DFT results

Formula, Space group, Case, Method, Remark, Result, observed
Ga2CuS4, "I-4, #82", -, r2SCAN, -, atomic volume 20.2 Å³/atom, -
Mn4TiSc, "F-43m, #216", "-3% biaxial strain in the (111) plane, other dimensions held", PET-OMat-S (machine-learned potential), -, lowest optical-branch frequency at the BZ center (negative for an imaginary mode) 187.9 1/cm, -
GaZn2Rh, "P4/mmm, #123", -, WC, -, N(E) within ~0.2 eV of EF 0.392 states/eV per atom; average band velocity magnitude at EF 7.732 10⁵ m/s, -
SnPb3S4, "R-3m, #166", +2.4% biaxial strain in the (0001) plane, SevenNet-0 (machine-learned potential), -, strain energy per atom 5.690 meV per atom; avg. in-plane stress (+ = tension) 1.433 GPa, -
AlInMgSe3S, "P1, #1", -, PBEsol, -, E_form -0.88 eV per atom, -
TiSi3O8, "C2/m, #12", -, r2SCAN, -, bulk modulus 290 GPa, -
AsOCl (arsenic oxychloride), "P4/nmm, #129", -, r²SCAN+D4, -, atomic volume 15.7 Å³/atom, -
NbHfC2, "R3m, #160", -, HSE12s+SOC, -, N(E) within ~0.2 eV of EF 0.424 states/eV per atom; average band velocity magnitude at EF 3.727 10⁵ m/s, -
ordered AuIn0.5Al0.5Se2, "I-4, #82", -, HSE06, -, conduction-band effective mass 0.06 m₀, -
MgCa2AsClI2, "Pm, #6", -, r2SCAN, -, E_form -1.56 eV per atom, -
AlP, P42/mnm, +0.5% biaxial strain in the (100) plane, PBEsol on HSE06 bands + SOC, -, "electron mobility averaged over all directions at 300 K 328.6 cm²/(V s); average electron mobility in the strained plane at 300 K 389.9 cm²/(V s); μe,⊥(300 K) along the strain-plane normal 205.9 cm²/(V s); orientation-averaged mobility of holes at 300 K 119.1 cm²/(V s); average hole drift mobility in the plane of strain at 300 K 109.3 cm²/(V s); 300 K hole mobility in the direction normal to the strained plane 138.7 cm²/(V s)", "unstrained AlP (F-43m): electron mobility 80 cm²/(V s) (295 K, Hall mobility)"
AlCu4Y, "F-43m, #216", -, PBEsol, without LO-TO splitting, top zone-centre optical mode 301 1/cm, -
ZnAu2Pd, "I-4m2, #119", -, HSE06, -, atomic volume 16.0 Å³/atom, -
Li (lithium), "Im-3m, #229", -1.2% uniaxial strain along [001], HSE06, -, N(E) within ~0.2 eV of EF 0.400 states/eV per atom; average band velocity magnitude at EF 10.15 10⁵ m/s; strain energy per atom -0.164 meV per atom; σ_uniaxial (tensile > 0) 0.074 GPa, -
HfTi2N3, "Immm, #71", -, PET-OMat-S (machine-learned potential), -, polycrystalline shear modulus in the Voigt-Reuss-Hill approximation 144.8 GPa; Hill-averaged Young's modulus 365.3 GPa; VRH Poisson's ratio 0.262; vL (polycrystal) 7.301 km s⁻¹; shear sound speed (polycrystalline) 4.149 km s⁻¹; θD from elastic constants 629.0 K, -
AlB2-type hafnium diboride, "P6/mmm, #191", -, BEEF-vdW, -, N(E) within ~0.4 eV of EF 0.098 states/eV per atom, -
AlSc2N3, "I4/mmm, #139", at 3 GPa, HSE06, without LO-TO splitting, top zone-centre optical mode 759 1/cm, -
AuCaSb, "P6_3mc, #186", -1.2% uniaxial strain along [1-100], revTPSS, -, N(E) within ~0.2 eV of EF 0.121 states/eV per atom, -
GeBi4Te7, P-3m1, +1.5% shear strain between [1-100] and [0001], HSE06, -, calculated energy gap 0.95 eV, "unstrained GeBi4Te7 (layered, alternating Bi2Te3 quintuple and GeBi2Te4 septuple layers, PbBi4Te7 type, P-3m1): band gap 0.17 eV (single crystal, 23 K, ARPES)"
PbAg2Br4, "C2/m, #12", "+1.5% biaxial strain in the (010) plane, other dimensions held", r2SCAN, doubtful: it relaxed to a cell whose proportions differ from the given one's by over 8%, strain energy per atom 2.111 meV per atom; avg. in-plane stress (+ = tension) 0.675 GPa, -
V2NbTa2N5, "P3m1, #156", -, PET-OMAD-S (machine-learned potential), -, lowest optical-branch frequency at the BZ center (negative for an imaginary mode) 83.86 1/cm, -
ScAg2NaCl6, "R3, #146", -, r2SCAN, doubtful, harmonic mean of the directional hole effective masses 2.981 m₀, -
MgZn6Y2, "P-3m1, #164", -, HISS, -, calculated energy gap 0.00 eV, -
NbMo3N4, "I4/mmm, #139", -, HISS, -, N(E) within ~0.2 eV of EF 0.425 states/eV per atom, -
CuIn, "P6_3/mmc, #194", at 20 GPa, r2SCAN, -, a-axis length 3.954 angstrom; unit cell dimension c 4.684 angstrom; calculated density 9.340 g/cm^3; mean nearest-neighbor separation 2.454 angstrom; d_min(Cu–first shell) 2.342 angstrom; distance from Cu to its farthest first-shell neighbor 2.566 angstrom, -
Zn2PtSi, "P6_3/mmc, #194", -, PBEsol, -, atomic volume 14.9 Å³/atom, -
Al3GaN3As, "Cm, #8", at 8 GPa, r2SCAN, -, N(E) within ~0.2 eV of EF 0.058 states/eV per atom, -
SeICl, P1, -, optPBE-vdW, -, lowest optical-branch frequency at the BZ center (negative for an imaginary mode) 23.47 1/cm, -
PdCuV6, "Pm-3, #200", -, r2SCAN, -, E_form -0.06 eV per atom, -
MgBeSe2, "C2, #5", -, r2SCAN, -, static εr 7.8, -
niggliite (SnPt), -, +1.5% biaxial strain in the (0001) plane, revTPSS, -, N(E) within ~0.2 eV of EF 0.363 states/eV per atom; average band velocity magnitude at EF 10.03 10⁵ m/s; strain energy per atom 7.739 meV per atom; avg. in-plane stress (+ = tension) 3.921 GPa, -
PbGe5P6, "Cm, #8", -, r²SCAN+D3(BJ), -, E_form 0.08 eV per atom, -